Calculated properties

Cu₂MgGeS₂Se₂ (No. 5)
functional: DFT-PBEsol
ΔHf: -0.5 eV atom⁻¹

HfTi3C2Se2 (P3m1)
functional: MS-PBEl
volume per atom: 14 Å³/atom

CrP (I41md)
functional: DFT-PBEsol
volume per atom: 12 Å³/atom
measured: CrP (Pnma): volume 12.47 Å³/atom (diffraction)

LuAl₂GaN₄ (No. 65)
functional: DFT-r2SCAN
me*: 0.37 m_e

Ba₄IrS₆ (No. 167)
functional: MACE-MPA-0 (machine-learned potential)
C44: 18.74 GPa
ν_VRH: 0.263
polycrystalline P-wave velocity: 3.531 km/s
aggregate shear-wave velocity VS: 2.003 km/s
Debye temperature derived from elastic moduli: 218.3 K

HfZr₇C₄N (No. 160)
functional: MS-PBEl
density of electronic states g(E) within roughly 0.4 eV on either side of the Fermi level: 0.358 states/eV per atom

MgHg₅Te₆ (No. 156)
functional: SevenNet-l3i5 (machine-learned potential)
ΔHf: -0.3 eV atom⁻¹

CsTlTcFCl₅ (No. 105)
functional: SevenNet-l3i5 (machine-learned potential)
volume per atom: 30 Å³/atom

Ga7NP6 (R3m)
functional: DFT-HSE06
calculated Eg^dir: 0.500 eV

Rh₈Ga (No. 139)
functional: optPBE-vdW
density of electronic states g(E) within roughly 0.2 eV on either side of the Fermi level: 1.572 states/eV per atom

D022 vanadium trialuminide (No. 139), (110) in-plane biaxial strain of -1%
functional: DFT (LDA)
volume per atom: 14 Å³/atom

HfTiO4 (Cmmm)
functional: BEEF-vdW
Debye temperature derived from elastic moduli: 575.4 K